PBEsol predicts that Ba2InNbO6 (space group P4/mmm) (remark: without LO-TO splitting) has a highest Γ-point phonon frequency of 722 cm⁻¹.
PBE predicts that Ca3FeCu2Pb3 (space group Imm2) has a net magnetic moment μ of 0.00 Bohr magnetons per atom.
PW91 predicts that NaBiO2 (space group P4mm, tetragonal) has a computed band-gap energy of 1.10 eV.
PBE0 gives Ag2Nb4O11 (space group C2/m, monoclinic) a computed band-gap energy of 3.81 eV. Experiment gives Ag2Nb4O11 (R3c) a band gap of 3.1 eV.
PBEsol gives ScAlGa2N4 (space group Pm, monoclinic) (+3.6% shear strain between [001] and [100]) an E(ε) − E(0) of 3.735 meV/atom and a shear stress of 2.798 GPa.
MACE-MPA-0 (machine-learned potential) predicts that HfFeH2 (space group Cmmm, orthorhombic) has a wavenumber of the lowest-lying optical phonon at the Brillouin zone centre (negative if imaginary) of -277.4 cm⁻¹.
PET-OMat-S (machine-learned potential) gives PbSi4C5 (space group R3m, rhombohedral) (-1% uniaxial strain along [0001]) an E(ε) − E(0) of 1.599 meV/atom and an axial stress under uniaxial loading (tensile positive) of -4.293 GPa.
WC predicts that face-centered cubic Cu (-3% biaxial strain in the (110) plane) has a computed band-gap energy of 0.00 eV. In experiments on unstrained Cu (Fm-3m), the band gap is 0 eV (a metal, no gap).
optB88-vdW predicts that Ti2SiGe (space group P-6m2, hexagonal) (-2.4% biaxial strain in the (0001) plane, other dimensions held) (remark: doubtful) has an electronic density of states near the Fermi level (within about 0.2 eV) of 0.434 states/eV per atom.
PBEsol gives WTeO6 (space group R-3, rhombohedral) (+3% biaxial strain in the (0001) plane) a computed band-gap energy of 1.40 eV.
PBE gives HfZrS4 (space group Pc, monoclinic) an atomic volume of 20.1 A^3/atom.
PET-MAD-S 1.6+D3(BJ) (machine-learned potential) predicts that HfSeS (space group P-3m1) (+3% biaxial strain in the (0001) plane, other dimensions held) has an E(ε) − E(0) of 19.24 meV/atom and an average in-plane stress (σ_xx + σ_yy)/2 (tensile > 0) of 4.098 GPa.
PBE+U predicts that BaCoFeF7 (space group C2, monoclinic) has an enthalpy of formation of -3.06 eV per atom.
r²SCAN+D3(BJ) gives Hf2ZrS3Se3 (space group P3m1, trigonal) (-1.5% biaxial strain in the (0001) plane) an E(ε) − E(0) of 5.551 meV/atom and an average in-plane stress (σ_xx + σ_yy)/2 (tensile > 0) of -2.512 GPa.
HSE06 gives α-BeCl2 (space group Ibam, orthorhombic) (+2% biaxial strain in the (100) plane, other dimensions held) a computed band-gap energy of 7.91 eV.
MACE-MPA-0 (machine-learned potential) predicts that Li2SrMgAsPO8 (space group P3, trigonal) has a wavenumber of the lowest-lying optical phonon at the Brillouin zone centre (negative if imaginary) of 43.58 cm⁻¹.